Calculated properties

the Rh-Ag-Pd compound RhAg3Pd2 (No. 123) was studied in PBEsol, where its volume equals 15.3 Å³/atom.
Within mBEEF, B5PAs2Sb2 (No. 44) is found to have a volume of 14.8 Å³/atom.
the Zr-Au-Al-Ga compound Zr4Au4AlGa3 (No. 215) was studied in r2SCAN, where its volume equals 20.6 Å³/atom.
the Co-Pt compound CoPt5 (No. 38) was studied in EAM (force field), where its volume equals 14.5 Å³/atom.
Within HSE06, Mn3Si (Fm-3m) (remark: doubtful: the run may have ended in a false, metastable or unconverged electronic or spin state) is found to have a volume of 10.8 Å³/atom. When Mn3Si (Fm-3m) is measured, the volume is 11.71 Å³/atom (diffraction).
RuNiAu5Al (Pmm2) was studied in PBEsol, where its volume equals 15.4 Å³/atom.
Sn2GeSe3 (No. 12) (Immm-ordered) was studied in PET-MAD-S 1.6 (machine-learned potential), where its volume equals 25.8 Å³/atom.
Within r²SCAN-L, β-Cr2N (P-31m) (+1% uniaxial strain along [1-100]) is found to have a volume of 9.6 Å³/atom. Experiment gives unstrained Cr2N (P-31m) a volume of 9.97 Å³/atom (diffraction).